First-principles data

Calculations on GaTeBr3Cl4 (Cm) with r²SCAN+D4 yield a density of 3.13 g/cm³ and an energy above competing phases of 2 meV/atom.
Calculations on MoSi (P4/nmm) with PBEsol yield a formation energy of -0.47 eV/atom.
With PBEsol, we obtain for Ca2BiH2 (I4/mmm) a net magnetic moment of 0.00 μB/atom.
Calculations on AsRuTe (P2$_{1}$/c) with HSE06 yield a computed band gap of 1.64 eV.
With PBEsol with the coupling to phonons, we obtain for HLuRu (P4/mmm) a Sommerfeld coefficient γ of 3.11 mJ/(mol K²).
Calculations on ε-NiIn (P6/mmm) with phonons alone in r²SCAN, at 300 K yield a mean free path of electrons at 300 K in r2SCAN of 16.9 nm.
With r²SCAN+rVV10, we obtain for As$_{3}$BrHg$_{2}$ (C2/c) a mean electron effective mass of 0.37 m_e.
Calculations on CuSbTe$_{2}$ (P6$_{3}$mc) with HSE06 yield a formation energy of -0.13 eV/atom.
Calculations on F$_{6}$Hg$_{3}$Sn (C2/m) with r²SCAN with independent particles and HSE06's gap, at long wavelengths yield a long-wave birefringence by independent particles of 0.671 and a long-wave refractive index by independent particles of 2.04.
With r²SCAN, we obtain for BiLaSn$_{2}$ (P4/mmm) a density of 8.36 g/cm³, an energy above competing phases of 108 meV/atom, a cohesive energy of 3.73 eV/atom and a states at Fermi level of 0.58 per eV per atom.
With harmonic phonons (r²SCAN+U, with PBEsol+U's Born charges), we obtain for wolframite-type MoNiO$_{4}$ a lowest optical phonon at Γ (negative if imaginary) by r2SCAN+U of 109 cm⁻¹, a highest phonon at Γ without the LO shift by r2SCAN+U of 865 cm⁻¹, a lowest phonon among the waves that double the cell (negative if imaginary) by r2SCAN+U of -7 cm⁻¹ and a top of the phonon spectrum by r2SCAN+U of 888 cm⁻¹. Experiment gives it a highest zone-centre phonon of 852 cm⁻¹ (polycrystal, 295 K, Raman spectroscopy).
Calculations on B$_{2}$Li$_{2}$O$_{10}$Si$_{3}$ (P3$_{1}$21) with r²SCAN yield a strongest infrared line between 770 and 1250 cm⁻¹ of 979 cm⁻¹, a share of the strongest infrared line between 770 and 1250 cm⁻¹ in the strength of all of 22 %, a strength of the strongest infrared line between 770 and 1250 cm⁻¹ of 3304 km/mol per formula unit and a strength per volume of all the infrared lines between 770 and 1250 cm⁻¹ of 64.26 km/mol per Å³.